Formula & Space group & System & Method & Remark & Result & expt. \\
\hline
ScNbO4 & C2/c & - & vdW-DF2 & - & CBM effective mass 1.53 m_0 & - \\
K3Cu3P2 & R-3m & at 1 GPa & DFT (PBEsol) & - & calculated energy gap 1.14 eV & - \\
La2RuP & Amm2 & - & DFT (PBEsol) & - & lattice parameter along the a axis 4.125 Å; b-axis length 4.200 Å; c 10.57 Å; mass density 7.436 g cm⁻³; mean nearest-neighbour (NN) spacing 2.752 Å & - \\
calcium silver gold phosphide Ca$_4$Ag$_3$AuP$_4$ & Imm2, no. 44 & - & hybrid DFT (HSE06) & - & formation energy from the elements -0.84 eV atom⁻¹ & - \\
scandium titanium boride ScTi$_2$B$_4$ & Immm, no. 71 & - & DFT (PBEsol) & - & atomic volume 10.1 Å3/atom & - \\
intermetallic VPd$_2$Pt & P4/mmm, no. 123 & -2.4% biaxial strain in the (100) plane & DFT (r2SCAN) & - & near-Fermi-level density of states (DOS, window half-width ≈ 0.2 eV) 0.786 states/eV per atom; Fermi velocity averaged over the Fermi surface 3.045 10⁵ m/s; electron spin polarization in an energy window around E$_F$ 71.38 %; largest on-site spin moment 1.616 Bohr magnetons; total energy per atom referenced to zero strain 16.68 meV atom⁻¹; mean in-plane stress σ$_∥$ (positive = tensile) -6.800 GPa & - \\
NaHClBr & Cm & -0.75% biaxial strain in the (100) plane & DFT (PBEsol) & - & ε$_s$ 7.6 & - \\
cesium beryllium antimonide CsBeSb & P$\bar{6}$m2, no. 187 & - & PBEsol on HSE06 bands + spin-orbit coupling & - & orientation-averaged electron mobility at 300 K 56.09 cm2/V·s; mobility of electrons within the basal plane at T = 300 K 69.42 cm2/V·s; electron mobility along the c axis at 300 K 29.43 cm2/V·s; one-third of the trace of the hole mobility tensor at 300 K 93.16 cm2/V·s; hole mobility in the ab plane at 300 K 136.9 cm2/V·s; c-axis μ$_p$ at 300 K 5.666 cm2/V·s & - \\
hafnium vanadium nitride HfV$_2$N & P4/nmm, no. 129 & - & SevenNet-l3i5 (machine-learned potential) & without LO-TO splitting & highest-frequency Γ mode without LO–TO splitting 595 cm^-1 & - \\
intermetallic CaZr$_2$Ir$_2$ & I4/mmm, no. 139 & -3% biaxial strain in the (001) plane & DFT (PBEsol) & - & lowest optical-branch frequency at the BZ center (negative for an imaginary mode) 98.41 cm^-1 & - \\
niobium tungsten silicide NbW$_3$Si$_8$ & Pmmm, no. 47 & - & HSE12s & - & atomic volume 13.5 Å3/atom & - \\
intermetallic CrMn$_2$Pt & P4/mmm, no. 123 & - & DFT (r2SCAN) & doubtful: it relaxed to a cell whose proportions differ from the given one's by over 8% & net spin moment 3.06 μ_B/atom & - \\
zirconium indium silicide ZrInSi$_2$ & P4/mmm, no. 123 & on the lattice of ZrInAl2 & r2SCAN-L & doubtful & Fermi velocity averaged over the Fermi surface 6.443 10⁵ m/s & - \\
loellingite FeAs$_2$ & - & - & hybrid DFT (HSE06) & - & calculated energy gap 1.30 eV & band gap = 0.22 eV \\
intermetallic LuCu$_4$In & F$\bar{4}$3m, no. 216 & - & DFT (r2SCAN) & - & near-Fermi-level density of states (DOS, window half-width ≈ 0.2 eV) 0.102 states/eV per atom; G$_{VRH}$ 62.36 GPa; aggregate Young's modulus Y (VRH) 159.7 GPa; elastic stiffness constant C$_{11}$ 191.2 GPa; elastic stiffness constant C$_{12}$ 86.45 GPa; elastic stiffness constant C$_{44}$ 70.07 GPa & - \\
strontium tin lead bromide Sr$_2$SnPbBr$_8$ & C2/m, no. 12 & - & DFT (LDA) & - & CBM effective mass 0.61 m_0 & - \\
intermetallic RhPt$_3$ & Pmmm, no. 47 & - & vdW-DF-C09 & doubtful & Fermi velocity averaged over the Fermi surface 3.112 10⁵ m/s & - \\
cesium calcium chloride CsCaCl$_3$ & P4/mbm, no. 127 & - & optB88-vdW & - & calculated energy gap 5.37 eV & - \\
Ga1 S1 Se1 Tl1 & C2/m, no. 12 & - & r2SCAN+rVV10 & - & hole eff. mass (directional harmonic avg.) 0.338 m_0 & - \\
zinc indium titanium oxide ZnIn$_2$TiO$_6$ & R3, no. 146 & -1.5% uniaxial strain along [0001] & DFT (PBEsol) & - & atomic volume 11.4 Å3/atom & - \\
Cu1 F6 Ge1 & P$\bar{1}$, no. 2 & - & DFT (r2SCAN) & - & atomic volume 11.7 Å3/atom & - \\
CuC$_2$NH$_2$Br & P$\bar{1}$, no. 2 & +2.4% biaxial strain in the (010) plane, other dimensions held & HSE06+D3(BJ) & - & calculated energy gap 2.22 eV & - \\
Br4 I2 In1 Tl1 Zn1 & C2, no. 5 & - & r2SCAN+D3(BJ)-ATM & - & CBM effective mass 0.86 m_0 & - \\
intermetallic VNi & Cmmm, no. 65 & - & DFT (r2SCAN) & - & calculated energy gap 0.00 eV & - \\